Calculated properties

[PBE0@PBE] CaCP2 (R-3m): theoretical E_gap = 2.0 eV
[PET-OMat-S (machine-learned potential)] Ca10CuAg (I4/mmm), +2.4% biaxial strain in the (110) plane: energy difference ΔE with respect to the unstrained lattice = 5.310 meV/atom, average in-plane stress (tensile positive) = 0.974 GPa
[MACE-MPA-0 (machine-learned potential)] BaCuSn3 (I4mm): bulk modulus B = 47 GPa
[DFT-HSE06] AlB2 (P6/mmm) (remark: without LO-TO splitting): highest optical phonon frequency at Γ = 1014 cm-1; vs experiment: highest zone-centre phonon 980 cm⁻¹ (hexagonal AlB2-type, Raman scattering)
[vdW-DF2] RbRuF6 (R-3m): max. atomic spin moment ms = 2.002 μ_B
[DFT-r2SCAN] Nb11Ni (Immm): crystal density = 8.602 g/cm^3, mean distance to the closest neighbouring atom = 2.786 angstrom, lattice parameter a = 4.659 angstrom, unit cell dimension b = 6.530 angstrom, lattice parameter c = 13.72 angstrom, average distance from the Ni site to its 8 nearest neighbors = 2.809 angstrom
[DFT-PBEsol] ScZrN (P-6m2), -0.75% biaxial strain in the (11-20) plane: mean atomic volume = 15 Å^3/atom
[DFT-r2SCAN] Ba3In2As4 (C2/m): crystal density = 5.478 g/cm^3, mean distance to the closest neighbouring atom = 2.885 angstrom, lattice parameter a = 17.12 angstrom, unit cell dimension b = 4.425 angstrom, lattice parameter c = 8.004 angstrom, cell angle beta (conventional cell) = 109.8 deg
[DFT-HSE06] KIrSe2 (R3m): formation energy = -0.8 eV atom⁻¹
[DFT-HSE06] ZnCdAl3GaO8 (P-1): mean interatomic distance between aluminum and its 4 nearest neighbouring atoms = 1.855 angstrom
[PET-OMAD-S (machine-learned potential)] TaNi2 (Immm): bulk modulus B = 214 GPa
[DFT (LDA)] FeRhCoSi (F-43m), +1% uniaxial strain along [001]: average DOS within approximately ±0.2 eV of the Fermi level = 1.512 states/eV per atom, mean Fermi speed = 1.880 10⁵ m/s, spin polarisation near the Fermi level = -68.94 %, max. atomic spin moment ms = 2.735 μ_B